## Sn₃Ge (space group I-42d, #122), cell parameters taken from InSn₃
GGA-PBEsol results
N(E) within ~0.2 eV of EF: 0.526 states/eV per atom

## SrAu₂Zn₂ (space group P4/nmm, #129), cell parameters taken from SrAu₂Al₂
r²SCAN+SOC results
N(E) within ~0.2 eV of EF: 0.416 states/eV per atom

## ZrTiIr (space group Imma, #74), (001)-plane biaxial strain: +1%
MS-PBEl results
N(E) within ~0.2 eV of EF: 0.734 states/eV per atom

## La₂RhNiB₂N₂ (space group P-4m2, #115)
BLYP results
N(E) within ~0.2 eV of EF: 0.348 states/eV per atom

## Nb₆Re (space group R-3, #148)
DFT-LDA results
N(E) within ~0.2 eV of EF: 0.961 states/eV per atom

## Sc₄GeTe₃ (space group Pm-3m, #221)
GGA-PBEsol results
N(E) within ~0.2 eV of EF: 0.448 states/eV per atom
shear modulus (VRH average): 40.35 GPa
E_VRH: 102.6 GPa
C11: 183.8 GPa
C12: 20.46 GPa
C44: 24.11 GPa

## Pd2CuSn (space group Fm-3m), at 4 GPa
HSE06 hybrid DFT results
N(E) within ~0.2 eV of EF: 0.299 states/eV per atom
average vF: 11.73 10⁵ m/s

## Nb2Al (space group I4/mmm)
HISS results
N(E) within ~0.2 eV of EF: 0.689 states/eV per atom
average vF: 4.071 10⁵ m/s

## BaPbRuGe₂ (space group I4mm, #107)
GGA-PBEsol results
N(E) within ~0.2 eV of EF: 0.647 states/eV per atom
shear modulus (VRH average): 30.30 GPa
E_VRH: 80.68 GPa
C11: 128.7 GPa
C12: 54.64 GPa
C13: 57.97 GPa

## iron monoaluminide (FeAl) (space group Pm-3m, #221), (111)-plane biaxial strain: -0.8%
r2SCAN meta-GGA results
remark: doubtful: the cell's symmetry or starting geometry may have kept it from a lower structure
N(E) within ~0.2 eV of EF: 1.121 states/eV per atom
average vF: 3.075 10⁵ m/s
spin polarization P close to the Fermi level: -67.48 %
maximum spin magnetic moment on a single atom: 2.082 μ_B
strain-induced change in total energy: -10.41 meV atom⁻¹
average in-plane stress (σxx + σyy)/2 (tensile > 0): 0.654 GPa
measured: unstrained FeAl (Pm-3m): ordered moment = 0 μB (for Fe)

## MnCrP₂ (space group P6₃/mmc, #194)
PBEsol+SOC results
N(E) within ~0.2 eV of EF: 0.645 states/eV per atom
maximum spin magnetic moment on a single atom: 1.284 μ_B
largest single-atom μ_orb (magnitude): 0.012 μ_B

## Au7Al (space group I4/mmm)
OFR2 results
N(E) within ~0.2 eV of EF: 0.283 states/eV per atom

## Sr₂PtZn₃Ga₄ (space group P-4m2, #115)
optB88-vdW results
N(E) within ~0.2 eV of EF: 0.461 states/eV per atom

## ScZr₄TiSn₄ (space group P4/m, #83)
HISS+SOC results
N(E) within ~0.2 eV of EF: 0.594 states/eV per atom

## cobalt diselenide (CoSe₂) (space group C2/m, #12), under 3 GPa
r²SCAN+rVV10 results
N(E) within ~0.2 eV of EF: 0.279 states/eV per atom

## Zr2IrCo3 (space group R-3m)
N12 results
N(E) within ~0.2 eV of EF: 1.223 states/eV per atom

## NiAs-type TiTe (space group P63/mmc), at 1.5 GPa
HSE06 hybrid DFT results
N(E) within ~0.2 eV of EF: 0.409 states/eV per atom
average vF: 2.777 10⁵ m/s

## Ta₂NbRu₃ (space group P4/mmm, #123), under 5 GPa
WC results
N(E) within ~0.2 eV of EF: 0.714 states/eV per atom

## zeta′-Au₅Sn
WC results
remark: doubtful: the k-mesh, or the interpolation on it, may be too coarse
N(E) within ~0.2 eV of EF: 0.281 states/eV per atom

## CeRu₂As₂ (space group I4/mmm, #139), (001)-plane biaxial strain: +2%
DFT-LDA results
N(E) within ~0.2 eV of EF: 1.523 states/eV per atom
spin polarization P close to the Fermi level: 45.49 %
maximum spin magnetic moment on a single atom: 0.428 μ_B

## La2Cu6In (space group P-3m1)
GGA-PBEsol results
N(E) within ~0.2 eV of EF: 0.555 states/eV per atom

## Sc₂Cr₂CSi₂ (space group C2/m, #12), ε_[001] = +2%, uniaxial
GGA-PBEsol results
N(E) within ~0.2 eV of EF: 0.393 states/eV per atom
strain-induced change in total energy: 2.604 meV atom⁻¹
σ (uniaxial, tension positive): 3.050 GPa

## CdAg₃ (space group P6₃/mmc, #194), (0001)-plane biaxial strain: +1.5%
MVS results
N(E) within ~0.2 eV of EF: 0.252 states/eV per atom

## PbGe₃ (space group P-4m2, #115), (110)-plane biaxial strain: -0.5%
WC results
N(E) within ~0.2 eV of EF: 0.115 states/eV per atom

## PtSn₂ (space group I4/mcm, #140)
GGA-PBEsol results
N(E) within ~0.2 eV of EF: 0.466 states/eV per atom

## Ti₂Ni₄InGa (space group P4/mmm, #123)
r2SCAN meta-GGA results
N(E) within ~0.2 eV of EF: 0.965 states/eV per atom

## NdRu₂AsP (space group I4mm, #107)
WC results
N(E) within ~0.2 eV of EF: 3.146 states/eV per atom
spin polarization P close to the Fermi level: 86.84 %
maximum spin magnetic moment on a single atom: 3.259 μ_B

## La₂Al₂Pb₃Ge (space group P3m1, #156), ε_[11-20] = +1.6%, uniaxial
r2SCAN meta-GGA results
N(E) within ~0.2 eV of EF: 0.499 states/eV per atom

## Ag₅Zn₂ (space group P-1, #2)
r²SCAN-L results
N(E) within ~0.2 eV of EF: 0.269 states/eV per atom

## ScHfP (space group P4/nmm)
GGA-PBEsol results
N(E) within ~0.2 eV of EF: 0.825 states/eV per atom
shear modulus (VRH average): 60.80 GPa
E_VRH: 156.0 GPa
C11: 159.3 GPa
C12: 99.67 GPa
C13: 81.25 GPa

## MgCu₄P₂ (space group R-3m, #166), ε_[11-20] = +1%, uniaxial
r2SCAN meta-GGA results
N(E) within ~0.2 eV of EF: 0.131 states/eV per atom
strain-induced change in total energy: 0.220 meV atom⁻¹
σ (uniaxial, tension positive): 0.824 GPa

## TiMnPd₆ (space group P4/mmm, #123)
HSE12s results
N(E) within ~0.2 eV of EF: 0.454 states/eV per atom
spin polarization P close to the Fermi level: -15.84 %
maximum spin magnetic moment on a single atom: 4.563 μ_B